formula	symmetry	system	lab value	method	remark	result
WTi2VC4	P-1	-	-	r2SCAN meta-GGA	-	density of states N(E) averaged over approximately EF ± 0.4 eV 0.369 states/eV per atom
Y2Sc2O	P4/mmm	In substituting for Sc (12-fold site), 1 in 12	-	HSE06 hybrid DFT	-	density of states N(E) averaged over approximately EF ± 0.4 eV 0.696 states/eV per atom
orthorhombic copper metasilicate	Pmma	-	CuSiO3 (dehydrated dioptase, R-3): band gap 3.52 eV (powder, 300 K, UV-VIS reflectance)	PBEsol+D3(BJ)	not the ground state	calculated maximum bandgap in the neighbourhood of the Fermi energy 1.548 eV; calculated ε(lowest unoccupied) − ε(highest occupied) 0.204 eV
tetragonal Hg4ZnSeTe4	I-4	Te_i^{0} center, 30-atom cell, from the pure elements	-	DFT-LDA	doubtful: it includes the strain energy of another functional's geometry	formation energy 1.44 eV
triclinic ordered AlP0.5As0.5	P1	Si_As center (site 4 of 4), 1 in 8	-	r2SCAN meta-GGA	-	lattice parameter a 3.919 Å; b-axis length 6.800 Å; lattice parameter c 13.59 Å; average distance from the dopant site to its 4 nearest neighbors 2.437 Å; volume change per atom 0.098 %
Zr6C3O2	C2/m	-	-	HSE12s	-	calculated E_gap 0.00 eV
Ir4AgRh2	Amm2	-	-	r2SCAN+SOC	-	density of states N(E) averaged over approximately EF ± 0.4 eV 1.100 states/eV per atom
rhombohedral ordered HfAs0.5P0.5	R3m	v_As^{0} center, 52-atom cell	-	HSE06 hybrid DFT	-	density of states N(E) averaged over approximately EF ± 0.4 eV 0.202 states/eV per atom
MoMn2Al	Fm-3m	neutral Mo-on-Mn antisite, 32-atom cell	-	r2SCAN meta-GGA	doubtful	density of states N(E) averaged over approximately EF ± 0.4 eV 0.504 states/eV per atom; spin polarization near EF 1.86 %; total spin moment ms of the cell 40.68 μB; max. atomic spin moment ms 3.500 μB
trigonal Ti6Al2O(0001) surface	P-3m1	13.9 Å film	-	r2SCAN meta-GGA	-	work function φ 4.49 eV
rhombohedral Na2CdSnCl6	R3	S_Cl center (site 1 of 2), 1 in 24	-	DFT (PBEsol)	-	total spin moment ms of the cell 1 μB; max. atomic spin moment ms 0.216 μB
trigonal CsTlTe	P3m1	-	-	PET-MAD-S 1.6 (machine-learned potential)	-	formation energy from the elements -0.83 eV/atom
zinc tetracyanoborate	-	sheet	-	HSEsol	-	calculated maximum bandgap in the neighbourhood of the Fermi energy 6.858 eV; calculated ε(lowest unoccupied) − ε(highest occupied) 6.858 eV
monoclinic Ga2Al2AsSb3	Pm	Sb_As^{0} center (next to 1 Al and 3 Ga), 32-atom cell, from the pure elements	-	r2SCAN+SOC	doubtful: it includes the strain energy of another functional's geometry	formation energy 0.39 eV
tetragonal Ti2Cu3	I4/mmm	-	-	DFT (PBEsol)	-	density of states N(E) averaged over approximately EF ± 0.4 eV 0.882 states/eV per atom; spin polarization near EF 1.47 %; max. atomic spin moment ms 0.252 μB
rhombohedral nickel dioxide	R-3m	sheet, 1 layer	-	HSE06+D3	-	calculated E_gap 3.17 eV